r2SCAN+U run on Cu3Mn2Ta2O12 (Pn-3) finished: largest atomic moment = 2.58 μB, magnetisation = 0.18 T, lead of parallel spins over the best other order = -69 meV per magnetic atom
DFT-r2SCAN run on Al8Ba3La (Pmma, No. 51) (remark: the magnetic order is undecided) finished: largest atomic moment = 0.23 μB, magnetisation = 0.03 T, size of the spin polarisation at Fermi level = 37 %
DFT-r2SCAN run on CrCuO4 (Cmcm, No. 63) finished: largest atomic moment = 0.68 μB, magnetisation = 0.00 T, lead of parallel spins over the best other order = -6 meV per magnetic atom
r2SCAN+U run on MnW7O24 (P-1) (remark: the magnetic order is undecided) finished: largest atomic moment = 2.35 μB, magnetisation = 0.00 T, lead of parallel spins over the best other order = 0.0 meV per magnetic atom
r2SCANh run on Y3Ta9O26F (P21/m) (remark: the magnetic order is undecided) finished: largest atomic moment = 0.13 μB, magnetisation = 0.02 T
r2SCAN+U run on FeTi11O24 (Immm) finished: largest atomic moment = 3.40 μB, magnetisation = 0.00 T, lead of parallel spins over the best other order = -21 meV per magnetic atom
DFT-r2SCAN run on Au6Nb5Pd4 (P42/n, No. 86) finished: largest atomic moment = 0.54 μB, magnetisation = 0.00 T, size of the spin polarisation at Fermi level = 0.00 %, lead of parallel spins over the best other order = -14 meV per magnetic atom
DFT-r2SCAN run on CoSe8Zn7 (F-43m, No. 216) finished: largest atomic moment = 2.39 μB, magnetisation = 0.00 T, lead of parallel spins over the best other order = -23 meV per magnetic atom
DFT-r2SCAN run on AlCo2Fe4Mn (Pmma, No. 51) finished: largest atomic moment = 3.33 μB, magnetisation = 0.00 T, size of the spin polarisation at Fermi level = 0.00 %, lead of parallel spins over the best other order = -15 meV per magnetic atom
DFT-r2SCAN run on GdNb4Se8 (P63/mmc, No. 194) (remark: the magnetic order is undecided) finished: largest atomic moment = 6.99 μB, magnetisation = 0.30 T, size of the spin polarisation at Fermi level = 29 %, lead of parallel spins over the best other order = 0.0 meV per magnetic atom
DFT-r2SCAN run on NiIr3Pt3Au3 (R-3m) finished: largest atomic moment = 1.13 μB, magnetisation = 0.00 T, size of the spin polarisation at Fermi level = 0.00 %, lead of parallel spins over the best other order = -20 meV per magnetic atom
DFT-r2SCAN run on S8V5 (C2/m, No. 12) (remark: the magnetic order is undecided) finished: largest atomic moment = 1.78 μB, magnetisation = 0.21 T, size of the spin polarisation at Fermi level = 65 %, lead of parallel spins over the best other order = -17 meV per magnetic atom [lab value: ordered moment = 1.5 μB (for V, neutron diffraction)]